Benchmark for C13H18N2O7 (P1)

Volume: calculated: r2SCAN+rVV10 8.58 Å³/atom | experiment: 9.02 Å³/atom (diffraction)